Simulation summary

- germanium diselenide (GeSe$_{2}$) (space group Fdd2, no. 43), (010) surface, film thickness 9.7 Å: DFT-LDA surface energy 0.41 J/m²
- AgAlCo (space group I4mm, no. 107), (100) surface, film thickness 7.2 Å: r2SCAN meta-GGA work function 3.96 eV
- FeNiP (space group P$\bar{6}$2m, no. 189), neutral iron-on-nickel antisite (Fe$_{\mathrm{Ni}}$), 27-atom supercell, referenced to the pure elements: r2SCAN meta-GGA (remark: doubtful: it includes the strain energy of another functional's geometry) formation energy 0.23 eV
- GeO$_{8}$SiSn$_{2}$ (space group I$\bar{4}$, no. 82), neutral vacancy on the tin sublattice (V$_{\mathrm{Sn}}$) (8-fold site), 24-atom host supercell: SCAN net spin moment of the cell 4 μB, largest spin moment on one atom 0.533 μB
- hafnium titanate (HfTiO$_{4}$) (space group I$\bar{4}$m2, no. 119), (100) surface, film thickness 7.8 Å: r2SCAN meta-GGA ionization potential 7.15 eV
- CoFeNiPt (space group Pm, no. 6): GGA-PBEsol lattice constant a 6.995 Å, lattice constant b 2.613 Å, lattice constant c 8.569 Å, density 12.84 g/cm³, mean distance to the nearest neighbour 2.486 Å, β of the conventional cell 114.0 °
- D019 InTi$_{3}$ (space group P6$_{3}$/mmc, no. 194), (0001) surface, film thickness 9.5 Å: revPBE computed band gap 0.00 eV
- C$_{3}$Ta$_{2}$Ti (space group Immm, no. 71), (001) surface, film thickness 4.7 Å: GGA-PBE mean distance to the nearest neighbour 2.170 Å, distance between the film's outermost nuclei 3.169 Å, shortest distance between two atoms 2.118 Å
- rhombohedral cadmium metastannate, (0001) surface, film thickness 15.0 Å: vdW-DF2 ionization potential 6.61 eV
- LuScO3 (space group P3m1), (11-20) surface, 5.1 Å film: DFT-LDA surface energy 1.86 J/m²
- Mo$_{2}$NbTi (space group Imm2, no. 44), (010) surface, film thickness 8.8 Å: GGA-PBE density of states within about 0.2 eV of the Fermi level 1.091 states/eV per atom
- 4H-barium manganite: GGA-PBE (remark: not the ground state) volume 13.2 Å³ per atom [observed: BaMnO3 (R-3m): volume = 12.93 Å³/atom (diffraction)]
- Fe2CoNiB2 (space group Fmm2), (110) surface, 3.6 Å film: PET-OMat-S (machine-learned potential) surface energy 2.41 J/m²
- Cu2O (space group Pn-3m), (111) surface, 4.9 Å film: LDA+U electron affinity 4.77 eV [observed: Cu2O (Pn-3m): electron affinity = 3.1 eV (approximate value)]
- Ca$_{2}$GeSn (space group Amm2, no. 38): optB88-vdW density of states within about 0.2 eV of the Fermi level 0.430 states/eV per atom, mean Fermi velocity 4.407 10⁵ m/s
- AsGa$_{2}$P (space group Cm, no. 8), (010) surface, film thickness 5.9 Å: GGA-PBEsol ionization potential 5.49 eV
- S$_{5}$Se$_{3}$Sn$_{8}$ (space group Cm, no. 8): rev-vdW-DF2 mean electron effective mass 0.22 electron masses
- LiYSe2 (space group R-3m), Zr substituting for Y, 25% Zr: HSE03 computed widest gap near the Fermi level 1.689 eV, computed gap between filled and empty levels 0.000 eV
- Na3CaYSe4 (space group P-43m), Pb substituting for Y, 1 in 4: GGA-PBEsol net spin moment of the cell 1 μB, largest spin moment on one atom 0.123 μB
- zirconium titanate (ZrTiO$_{4}$) (space group I4$_{1}$/a, no. 88): PBE0 computed band gap 5.58 eV [observed: ZrTiO4 (alloy, Pbcn): band gap = 3.65 eV (diffuse reflectance at room temperature)]
- FeCoPd (space group I4mm), (100) surface, 7.2 Å film: GGA-PBEsol computed band gap 0.00 eV
- FH$_{2}$La (space group P6/mmm, no. 191), (11$\bar{2}$0) surface, film thickness 4.1 Å: PBE+D3(BJ) (remark: doubtful: it includes the strain energy of another functional's geometry) surface energy 0.57 J/m²
- CGeSi$_{2}$ (space group P3m1, no. 156): GGA-PBE volume 15.6 Å³ per atom
- HfSe$_{2}$Te$_{2}$Zr (space group Pm, no. 6): GGA-PBEsol density of states within about 0.2 eV of the Fermi level 0.215 states/eV per atom
- PbSb2O6-type strontium metaantimonate, (10$\bar{1}$1) surface, film thickness 14.0 Å: GGA-PBEsol surface energy 0.89 J/m²
- cubic tantalum carbide, oxygen at the carbon position (O$_{\mathrm{C}}$), site fraction 1/16: MS2 density of states within about 0.4 eV of the Fermi level 0.290 states/eV per atom
- Li2In2SeS3 (space group C2), neutral Se vacancy, 48-atom cell: DFT-LDA computed widest gap near the Fermi level 1.981 eV, computed gap between filled and empty levels 1.981 eV
- GePb (space group R$\bar{3}$m, no. 166), (11$\bar{2}$0) surface, film thickness 3.4 Å: DFT-LDA mean distance to the nearest neighbour 2.667 Å, distance between the film's outermost nuclei 1.234 Å, shortest distance between two atoms 2.492 Å
- Ta2Nb3CN4 (space group Cm), neutral Nb vacancy (next to 3 C and 3 N), 30-atom cell: GGA-PBEsol mean outward shift of the defect site's first shell of neighbours 0.132 Å, largest shift of a host atom 0.144 Å
- Ge$_{3}$Si$_{2}$Sn (space group Imm2, no. 44), (010) surface, H-capped slab of thickness 6.1 Å: GGA-PBEsol ionization potential 4.27 eV
- TiGeSi (space group C2/c), (100) surface, 10.6 Å film: GGA-PBEsol density of states within about 0.2 eV of the Fermi level 0.518 states/eV per atom
- Cu$_{3}$InO$_{2}$ (space group P2, no. 3), (100) surface, film thickness 9.1 Å: SevenNet-l3i5 (machine-learned potential) surface energy 0.41 J/m²